Computed values

TiNiGe (Pnma), +1.5% biaxial strain in the (001) plane, other dimensions held | r²SCAN+rVV10 | calculated band gap 0.0 eV
1T-SnSe2 (P-3m1), +4.5% shear strain between [11-20] and [1-100] | rMS-RPBEl | calculated band gap 0.7 eV; vs experiment: unstrained SnSe2 (P-3m1): band gap 1.2 eV (300 K, optical absorption)
NaCl-type MgSe, ε_biax = -2% in the (001) plane | SCAN0 | calculated band gap 3.7 eV; vs experiment: unstrained MgSe (zincblende, F-43m): band gap 4.0 eV
CaRhN (P42/mmc) | HSE06 | density of states within about 0.4 eV of the Fermi level 0.294 states/eV per atom
MgGaAlSeSTe2 (P1), +1% biaxial strain in the (010) plane | r²SCAN | static permittivity 9
Ta₄Ge₃P (C2) | PBEsol | density of states within about 0.4 eV of the Fermi level 0.691 states/eV per atom | shear modulus (Hill average) 66.58 GPa | Young's modulus (Hill average) 177.9 GPa | highest zone-centre vibration of the computed cell 365.2 cm⁻¹ | Poisson's ratio (Hill average) 0.336 | longitudinal speed of sound in a polycrystal 4.758 km/s
Hf₄N (Cmmm) | LDA | volume 18 Å³/atom
CdCN₂ (R-3m), +1.5% axial strain in the [1-100] direction | PBEsol | mean transverse strain -0.421 %
Mg₂CdZn₃Se₆ (P3m1), constrained to the Mg₂CdZn₃S₆ lattice | r²SCAN | mean distance to the nearest neighbour 2.391 Å | mean distance from the Se site to its 4 nearest neighbours 2.412 Å
NbRu2Al (Fm-3m), +1.5% uniaxial strain along [111], other dimensions held | LDA | calculated band gap 0.0 eV
Ru₃Ge₂ (P-3m1) | optB88-vdW | energy of formation 0.1 eV/atom
Ba2OTe (P4/nmm), +3% shear strain between [001] and [100] | PBEsol (remark: without LO-TO splitting) | top optical phonon 378 cm-1
YNiZn4 (R3m) | HSE06 (remark: doubtful: the cell is unstable against strain in DFT) | elastic constant C11 102.5 GPa | elastic constant C12 95.32 GPa | elastic constant C13 61.35 GPa | elastic constant C33 154.8 GPa | elastic constant C44 -1.77 GPa
ScSbO4 (P21/c) | r²SCAN+D3(BJ) | lowest optical phonon at the zone centre (negative if imaginary) 116.9 cm⁻¹ | mean electronic relative permittivity 4.158 | long-wavelength refractive index (mean over directions) 2.039
Mg₂PN₃ (Cmc2₁) | r²SCAN+D4 | volume 11 Å³/atom; vs experiment: volume 10.87 Å³/atom (diffraction)
NiAg3 (P4/mmm) | r²SCAN | resistivity times mean free path, ρλ (in the basal plane) 9.338 10⁻¹⁶ Ω m² | resistivity times mean free path, ρλ (along c) 10.68 10⁻¹⁶ Ω m²
InSb (I4/m), constrained to the InBi lattice | MACE-MPA-0 (machine-learned potential) (remark: without LO-TO splitting) | top optical phonon 100 cm-1; vs experiment: unstrained InSb (F-43m): highest zone-centre phonon 184.8 cm⁻¹
ordered Ga₀.₄Al₀.₆N (R3m) | PBEsol | volume 11 Å³/atom
CdSrBiAsO₆ (R3) | r²SCAN | volume 13 Å³/atom
L12 PtNi₃ (Pm-3m), ε_biax = +1% in the (110) plane | PBEsol (remark: without LO-TO splitting) | top optical phonon 263 cm-1
LiMgTlO₃ (Imm2) | MACE-MPA-0+D3(BJ) (machine-learned potential) | lowest optical phonon at the zone centre (negative if imaginary) 113.7 cm⁻¹
BaSrCdB₂O₆ (Cm) | PBEsol | energy of formation -2.5 eV/atom
BeZnCd4Te6 (Cm) | PBEsol | lowest optical phonon at the zone centre (negative if imaginary) 32.37 cm⁻¹
Se (C2/m), at a pressure of 4 GPa | rVV10 | lowest optical phonon at the zone centre (negative if imaginary) 28.71 cm⁻¹
ZrTaSnS₆ (P3m1) | r²SCAN+D3(BJ) | lattice constant a 3.565 Å | lattice constant c 17.67 Å | density 4.980 g/cm³ | mean distance to the nearest neighbour 2.530 Å | shortest distance from Ta to its first shell of neighbours 2.505 Å | longest distance from Ta to its first shell of neighbours 2.506 Å
AlGa2AsO7 (Cm) | PBEsol | bulk modulus 154 GPa
CoRh₂Au (I-4m2) | WC | density of states within about 0.2 eV of the Fermi level 1.753 states/eV per atom | mean Fermi velocity 2.187 10⁵ m/s | spin polarisation near the Fermi level -14.74 % | largest spin moment on one atom 1.958 μB
HfAs (P4/nmm) | PET-MAD-S 1.6 (machine-learned potential) (remark: without LO-TO splitting) | top optical phonon 229 cm-1
HfO₂ (P4₂/nmc), shear strain of +5.4% between the [001] and [110] directions | PET-MAD-S 1.6 (machine-learned potential) | energy relative to the unstrained cell 1.916 meV/atom | shear stress 1.080 GPa
K₂PtP₂ (Cmcm) | PBEsol (remark: without LO-TO splitting) | top optical phonon 492 cm-1
Ti₃Zn₂In (P4/mmm) | r²SCAN | lowest optical phonon at the zone centre (negative if imaginary) 86.46 cm⁻¹
ZrScInAl (I4/mmm) | r²SCAN | density 5.600 g/cm³ | mean distance to the nearest neighbour 2.996 Å | lattice constant a 4.375 Å | lattice constant c 17.23 Å | mean distance from Zr to its 12 nearest neighbours 3.079 Å | mean distance from Sc to its 12 nearest neighbours 3.080 Å